According to PBEsol, NaPb2GaO4 [I-42m] (remark: doubtful) has a low-frequency dielectric constant of 18.2.

According to PBEsol, half-Heusler TiCoSb has a low-frequency dielectric constant of 30.5.

According to PBEsol, SnMg2F6 [P-62m, #189] has a low-frequency dielectric constant of 13.0.

At the r2SCAN level, Ca2SeF2 [P-3m1, #164] shows a low-frequency dielectric constant of 9.2.

According to PBEsol, ordered Mg0.5Zn0.5O [R3m, #160] has a low-frequency dielectric constant of 7.8.

At the PBEsol level, NaLi2YP2 [P-3m1, #164] (remark: doubtful) shows a low-frequency dielectric constant of 27.7.

According to PBEsol, ScGaWO6 [P-31c, #163] has a low-frequency dielectric constant of 47.1.

At the PBEsol level, HfSn3O8 [Cmmm] (-2.25% biaxial strain in the (100) plane, other dimensions held) shows a low-frequency dielectric constant of 13.9.

According to r2SCAN, UCdO4 [Cmmm] (+2.4% uniaxial strain along [001], other dimensions held) has a low-frequency dielectric constant of 15.9.

At the PBEsol level, CaCdZnSe3 [Imm2, #44] shows a low-frequency dielectric constant of 9.4.

At the PBEsol level, BaLaPSe [R3m, #160] (remark: doubtful) shows a low-frequency dielectric constant of 24.0.

According to PBEsol, KAuTeSe2 [C2/c, #15] (remark: doubtful) has a low-frequency dielectric constant of 17.5.

At the PBEsol level, CaV2O6 [C2/m, #12] shows a low-frequency dielectric constant of 22.0. In experiments on it, the static permittivity is 10.2 (ceramic, microwave frequency).

At the PBEsol level, GaBN2 [P3m1, #156] (+1% biaxial strain in the (0001) plane) shows a low-frequency dielectric constant of 10.9.

At the PBEsol level, MgSc2HfO6 [R-3, #148] shows a low-frequency dielectric constant of 15.9.

According to PBEsol, Ba2HfO4 [I4/mmm] (-0.5% biaxial strain in the (110) plane) has a low-frequency dielectric constant of 32.0.

At the PBEsol level, KYZnCl6 [P312] shows a low-frequency dielectric constant of 7.7.

At the PBEsol level, CaCd2P2 [P-3m1] (-1% biaxial strain in the (0001) plane) (remark: doubtful) shows a low-frequency dielectric constant of 21.4.

According to PBEsol, KAg3HfTe4 [P-43m, #215] has a low-frequency dielectric constant of 7.0.

According to r2SCAN, Ba2Si3O8 [P2_1, #4] (-0.75% biaxial strain in the (001) plane) has a low-frequency dielectric constant of 8.1. Experimentally, unstrained Ba2Si3O8 (P21/c) has a static permittivity of 8.2 (polycrystal, 98.6% dense, Hakki-Coleman resonator).

At the PBEsol level, PbFCl-type BaFCl (on the lattice of BaFBr) shows a low-frequency dielectric constant of 12.1.

At the PBEsol level, half-Heusler TiNiPb (remark: doubtful) shows a low-frequency dielectric constant of 32.5.

According to PBEsol, monoclinic HfO2 (-1.5% biaxial strain in the (001) plane) has a low-frequency dielectric constant of 16.9. Experimentally, unstrained HfO2 (monoclinic, P21/c) has a static permittivity of 18 (298 K, approximate).

At the PBEsol level, Ga4AlInN6 [R3, #146] shows a low-frequency dielectric constant of 10.7.

According to r2SCAN, BaMg2Si2O7 [C2/c] (+2% uniaxial strain along [100]) has a low-frequency dielectric constant of 9.5.

At the PBEsol level, Mg2SnO4 [P-3m1] shows a low-frequency dielectric constant of 13.6. In the lab, Mg2SnO4 (alloy, Fd-3m) shows a static permittivity of 7.6 (microwave cavity).

At the PBEsol level, rhombohedral LiNbO3 [R3c, #161] shows a low-frequency dielectric constant of 38.5. Measurements on LiNbO3 (R3c) find a static permittivity of 28 (single crystal, along polar axis).

At the r2SCAN level, Sc2GeO5 [C2/c, #15] (-2% uniaxial strain along [010]) shows a low-frequency dielectric constant of 11.3.

According to PBEsol, wurtzite AlSb (remark: doubtful) has a low-frequency dielectric constant of 13.0. When AlSb (zincblende, F-43m) is measured, the static permittivity is 11.

According to PBEsol, Li3BrI2 [Imm2, #44] has a low-frequency dielectric constant of 5.0.

According to AM05+U, LiCdBN2 [I-4m2, #119] has a low-frequency dielectric constant of 8.7.

At the PBEsol level, ordered In0.25Al0.75P [Amm2, #38] (+2% biaxial strain in the (100) plane) (remark: doubtful) shows a low-frequency dielectric constant of 11.5.